First-principles data

Compound, Space group, System, Method, Remark, Result, measured
orthorhombic HZO (HfZrO4), Cmmm, "(100) surface, t_film = 6.9 Å", rev-vdW-DF2, doubtful: the cell isn't fully relaxed, EA 3.62 eV, -
orthorhombic intermetallic TaNb, Cmmm, "(010) surface, t_film = 13.9 Å", optB88-vdW, -, density of states within about 0.2 eV of the Fermi energy 1.351 states/eV per atom, -
delta-titanium hydride, -, -, MACE-MPA-0 (machine-learned potential), -, ΔEf -0.57 eV per atom, "formation enthalpy = -144 kJ/mol (cubic, 298 K)"
rhombohedral PbB2GeO6, No. 148, "zinc on the boron site, 1 of 8 replaced", PET-OMat-S (machine-learned potential), -, ΔE_sub 4.79 eV, -
WC-type tungsten mononitride, -, "Sb_W center, x_Sb = 25%", optB88-vdW, -, density of states within about 0.4 eV of the Fermi energy 0.366 states/eV per atom, -
layered lithium cobalt oxide, -, "neutral H_i center, 28-atom simulation cell", DFT (PBEsol), doubtful, calculated largest energy gap near the Fermi level 0.563 eV, -
tetragonal hafnium oxide, -, "(100) surface, t_film = 3.6 Å", SevenNet-l3i5 (machine-learned potential), -, surface energy 0.86 J/m^2, -
trigonal manganese zinc sulfide MnZnS2, P3m1, "(11-20) surface, t_film = 5.8 Å", r2SCAN meta-GGA, not the ground state, EA 3.89 eV, -
orthorhombic Cd3ZnS2Se2, Pmm2, -, DFT (PBEsol), -, cell volume per atom 24.9 Å³ per atom, -
In4P2AsSb, Pmm2, -, PET-MAD-S 1.6+D3(BJ) (machine-learned potential), -, bulk modulus K 58 GPa, -
orthorhombic intermetallic PdSn4, Ccce, -, r2SCAN meta-GGA, doubtful, density of states within about 0.2 eV of the Fermi energy 0.316 states/eV per atom, -
monoclinic In3Al3As2PBi3, Cm, -, DFT (PBE), -, density 5.549 g/cc; average distance from each atom to its closest neighbor 2.567 angstrom; unit-cell edge length a 7.687 angstrom; b-axis length 13.32 angstrom; cell parameter along the c axis 7.651 angstrom; β angle of the conventional unit cell 109.5 deg, -
tetragonal intermetallic CoCuAl2, P4/mmm, -, DFT (PBE), -, second-order elastic constant C12 101.0 GPa; second-order elastic constant C13 123.0 GPa; second-order elastic constant C33 167.6 GPa; second-order elastic constant C44 113.3 GPa; largest on-site spin moment 0.536 Bohr magnetons, -
vacancy-ordered double perovskite cesium hexachloroplumbate(IV), -, "(110) surface, t_film = 7.7 Å", DFT (PBE), -, surface energy 0.07 J/m^2, -
monoclinic Hf3ZrS5Se3, Cm, "vanadium at the Hf position (next to 4 S and 2 Se), 1/6 substitution", r²SCAN+D3(BJ)-ATM, -, ΔE_sub 2.87 eV, -
trigonal indium gallium aluminum phosphide InGaAlP3, P3m1, -, DFT (PBE), -, directionally averaged hole effective mass (harmonic mean) 0.230 mₑ; G_VRH 41.26 GPa; Young's modulus (Voigt–Reuss–Hill average) 103.8 GPa; second-order elastic constant C11 131.8 GPa; second-order elastic constant C12 42.90 GPa, -
wurtzite AlP, P63mc, "neutral P vacancy, 36-atom cell, P-rich", PET-OMat-S (machine-learned potential), -, energy of formation 3.85 eV, -
hexagonal CaFCl, P63/mmc, "Sc_Ca center, 1/8 substitution", r2SCAN meta-GGA, -, calculated largest energy gap near the Fermi level 5.147 eV; calculated HOMO-LUMO energy gap ΔEHL 0.862 eV, -
MgSiO3, C2/m, "(001) surface, 16.5 Å film", DFT-LDA, -, IP 6.28 eV, -
Al2O3, R-3, "(11-20) surface, 9.6 Å film", DFT (PBEsol), -, surface energy 1.88 J/m^2, Al2O3 (phase not stated): mean surface energy = 0.905 J/m² (face)
trigonal InGaNAs, P3m1, "(11-20) surface, t_film = 5.6 Å", DFT (PBEsol), -, average distance from each atom to its closest neighbor 2.074 angstrom; film thickness (nucleus to nucleus) 4.571 angstrom; shortest interatomic distance 1.846 angstrom, -
Ge3Sn3P2N6, P-6, -, PET-MAD-S 1.6 (machine-learned potential), -, cell volume per atom 17.3 Å³ per atom, -
triclinic In6Ga6As2PSb9, P1, -, r2SCAN meta-GGA, -, calculated bandgap energy 0.00 eV, -
orthorhombic indium gallium aluminum antimonide InGa2Al2Sb5, Imm2, "(100) surface, t_film = 8.9 Å", PBE+D3, -, IP 4.63 eV, -
NiAl, R-3m, "(10-10) surface, 6.2 Å film", DFT (PBE), -, vacuum work function 4.43 eV, "NiAl (CsCl structure (B2), Pm-3m): work function = 4.81 eV ((110) face, photoemission low-energy cutoff)"
Cd2AsBr, P3m1, "(11-20) surface, 8.9 Å film", PBE+D3(BJ), -, calculated bandgap energy 0.97 eV, -
monoclinic BiSbSeTe2, Pm, -, PET-OMAD-S+D3(BJ) (machine-learned potential), -, ΔEf -0.22 eV per atom, -
rhombohedral iron(III) bromide (FeBr3), R-3, "ε_biaxial = -2.4%, strain plane (0001)", DFT-LDA, doubtful: it relaxed to a cell whose proportions differ from the given one's by over 8%, largest on-site spin moment 3.419 Bohr magnetons, "unstrained FeBr3 (R-3): ordered moment = 4.9 μB (single crystal, for Fe, 4.8 K, single-crystal neutron diffraction)"
cubic intermetallic Pt3Al, Pm-3m, "Zn_Al center, 1/8 substitution", DFT (PBE), -, density of states within about 0.4 eV of the Fermi energy 0.644 states/eV per atom, -
cubic calcium fluoride, -, "S_F center, 1/32 substitution", r²SCAN+rVV10, -, ΔE_sub 7.63 eV, -
Ag2Se, P212121, -, DFT-LDA, doubtful: it includes the strain energy of another functional's geometry, ΔEf -0.03 eV per atom, "formation enthalpy = -43 kJ/mol (298 K, thermochemical tables)"
IrO2, P42/mnm, "(100) surface, 9.1 Å film", DFT (PBE), -, surface energy 1.96 J/m^2, -